Formula, Space group, Case, Functional, Remark, Result, experiment
hexagonal InFeO3, -, -, r2SCAN, not the ground state, magnetization M 1.00 μ_B/atom, -
Co2NiAl, P4/mmm, -, LDA, -, magnetization M 0.64 μ_B/atom, -
Bi1 Mg1 Na1, #166, -, r²SCAN+rVV10, -, theoretical bandgap 0.69 eV, -
Au1 Hg2 In1 Te4, #121, -, r2SCAN, -, average volume per atom 34.4 Å^3/atom, -
VPtGa, F-43m, -, vdW-DF3-opt1, -, average volume per atom 16.5 Å^3/atom, -
Ag2 Ca1 Se2, #164, -, r²SCAN50, -, theoretical lowest direct bandgap 4.004 eV, -
In4 N3 Sb1, #156, -, HSEsol+SOC, -, theoretical bandgap 0.00 eV, -
zinc-blende BAs, -, -1% uniaxial strain along [001], WC, -, average volume per atom 13.5 Å^3/atom, unstrained BAs (F-43m): volume 13.63 Å³/atom (diffraction)
Rh3 Ru1, #123, -, PET-OMat-S (machine-learned potential), -, softest optical mode frequency at q = 0 (negative if unstable) 131.3 cm-1, -
Al1 C2 K1 O6, #148, -, r2SCAN, -, average volume per atom 11.4 Å^3/atom, -
TaNb2C2, Immm, -, PBEsol, -, resistivity ρ at 300 K 14.7 μΩ cm, -
C1 Mg2 Sc6, #225, -, HSE06, -, bulk modulus 63 GPa, -
ordered LiIn0.5Al0.5Se2, #82, -, optB86b-vdW, doubtful: it includes the strain energy of another functional's geometry, formation enthalpy -0.98 eV per atom, -
Ag1 Au1 Ba1 F6, #5, +6.75% shear strain between [001] and [010], HSE06, -, theoretical lowest direct bandgap 2.745 eV; energy difference ΔE with respect to the unstrained lattice -0.225 meV per atom; shear component of the stress tensor -0.058 GPa, -
ordered Cs2AgP0.5As0.5, #38, -, HSE06, -, theoretical bandgap 1.63 eV, -
S1 Sb1 Y1 Zn1, #166, -, DD-RSH-CAM, -, theoretical lowest direct bandgap 0.865 eV, -
P1 Sc2 Se1, #123, -, PBEsol, -, elastic Debye temperature θD 473.8 K, -
Ag1 Cu2 Pd1, #123, -, r2SCAN, -, formation enthalpy -0.04 eV per atom, -
TaZrWMo, F-43m, -, HSE06, doubtful: it includes the strain energy of another functional's geometry, formation enthalpy 0.08 eV per atom, -
Al1 Co1 Ti1, #107, -, HISS, -, density of states within about 0.2 eV of the Fermi energy 0.520 states/eV per atom; average Fermi velocity 3.390 10⁵ m/s; isotropic shear modulus μ (Hill approximation) 93.68 GPa; E_VRH 236.6 GPa; elastic stiffness coefficient c11 315.3 GPa; elastic stiffness coefficient c12 73.45 GPa, -
ordered GaTe0.5S0.5, #160, -, LDA+SOC, doubtful: it includes the strain energy of another functional's geometry, formation enthalpy -0.43 eV per atom, -
Ti2ZnGe3, Amm2, -1% biaxial strain in the (100) plane, r2SCAN, -, average volume per atom 15.5 Å^3/atom, -
Ag1 Rh1 S2, #164, -, SG4, -, elastic stiffness coefficient c44 3.49 GPa; νH 0.446, -
Al1 N1 Sc2, #194, -, r2SCAN, -, resistivity ρ at 300 K 34.8 μΩ cm, -